Formula	Space group	System	Functional	Remark	Calculated band gap [eV]	measured
CoP2O6 (cobalt(II) metaphosphate)	P-31m	-	optPBE-vdW	not the ground state	0.49	-
TiNb3CN3	P3m1	+1.6% biaxial strain in (0001), no Poisson relaxation	HSE06	-	0.00	-
C8H7ClO2Ru	P-1	+1% (001) biaxial strain	HSE06+D3(BJ)	-	3.98	-
β-CuCNS	P63mc	-	TPSSh	-	2.86	band gap = 3.6 eV
CdGeS2	P4/mmm	-	HSE06	-	0.00	-
MgScGa6	P4/mmm	-	HSE06	-	0.00	-
Ir2Pb5	C2/c	fixed Ir2In5 cell	HSE06	-	0.00	-
Rh6PdCu	C2/m	-	LDA	-	0.00	-
Eu3Mg4Y	P4/mmm	-	HSE06	-	0.00	-
TiNb5NiPt	Pmm2	-0.75% (100) biaxial strain	HISS+SOC	-	0.00	-
Sc2GeSe4	Fd-3m	-	HSE06	-	1.38	-
B4NP2As	Pmm2	-	LDA	-	0.32	-
B2Al5As4Bi3	R3m	at 4 GPa	HSE06	-	0.00	-
V5IrSi2	P-4m2	-	SCAN	-	0.00	-
Ni3Ag2Cu2	C2/m	-	HSE12s	doubtful: the cell isn't fully relaxed	0.00	-
Pt2Ni3Pb4	P3m1	-1.5% biaxial strain in the (0001) plane	r2SCAN	-	0.00	-
LuPd5Al2	I4/mmm	on the lattice of NpPd5Al2	HSE06	-	0.00	-
U2PtC2	I4/mmm	-	HSE06	-	0.00	band gap = 0 eV (a metal, no gap)
SrCu2O4	I41/a	+1.2% [110]/[001] shear strain	HSE06	-	2.23	-
AgAlS2 (silver thioaluminate)	P3m1	uniaxial strain ε = +0.5% along [11-20]	GLLB-SC	-	3.16	unstrained AgAlS2 (I-42d): band gap = 3.19 eV (single crystal, 300 K, thermoreflectance)
Pt6AlIn	I4/mmm	-	r2SCAN	-	0.00	-
Hf2TlC	P63/mmc	+3% axial strain along [0001] at fixed cross-section	HSE06	-	0.00	-
Ti6AgSe8	R-3	-	PBEsol	-	0.00	-
LaSi3	Pm-3m	-	GAM	-	0.00	-
N (elemental nitrogen)	C2/c	at 6 GPa	LDA	-	6.24	N2 (Pa-3): optical gap = 8.5 eV (film, 6 K, VUV absorption)
GaAlPAs	Pmm2	at 3 GPa	M08-SO	-	3.51	-
BaZrHf2O7	C2	-	DSH	-	6.15	-
Ag2SnSe3	Cmc21	-3% biaxial strain in the (001) plane	HSE06	-	0.61	unstrained Ag2SnSe3 (phase not stated): band gap = 0.81 eV (293 K, photoelectric gap, photoconductivity)
W5Al2C3	R-3m	-1.5% biaxial strain in the (11-20) plane	PBEsol	-	0.00	-
andalusite (Al2SiO5)	-	+5.4% [100]/[001] shear strain	HSE06	-	6.80	unstrained Al2SiO5 (andalusite, Pnnm): band gap = 9.2 eV (300 K, normal-incidence specular reflectance)
chalcopyrite cadmium tin diphosphide	-	+3% biaxial strain in (001), no Poisson relaxation	HSE06	-	0.84	unstrained CdSnP2 (I-42d): band gap = 1.23 eV (77 K, direct, A transition, photoluminescence)
BaCuZnGe2	I-4m2	-	r2SCAN+SOC	-	0.00	-